{"compound": "O3ScY", "space_group": "P21/m", "method": "HSE06", "calculated smallest direct gap [eV]": 4.884}
{"compound": "ordered In0.25Al0.75Sb", "space_group": "P3m1", "method": "r2SCAN", "remark": "without LO-TO splitting", "highest zone-center phonon frequency [cm⁻¹]": 325}
{"compound": "zircon-type scandium orthovanadate", "measured": "optical gap 3.49 eV (77 K, lowest band of the luminescence excitation spectrum)", "method": "HSE06", "calculated band gap [eV]": 4.16}
{"compound": "AuPdSc2", "space_group": "Fm-3m", "method": "WC", "volume [Å³ per atom]": 18.3}
{"compound": "L12 NbRu3", "space_group": "Pm-3m", "method": "PBEsol", "lowest optical phonon at the zone centre (negative if imaginary) [cm⁻¹]": 141.9}
{"compound": "Ni2Si2TaTi", "space_group": "Amm2", "method": "rVV10", "formation energy [eV per atom]": -0.31}
{"compound": "Al2RuTi", "space_group": "P-6m2", "method": "r2SCAN", "formation energy [eV per atom]": -0.41}
{"compound": "Zn3CdO2S2", "space_group": "C2", "method": "evGW@r2SCAN", "calculated smallest direct gap [eV]": 2.626}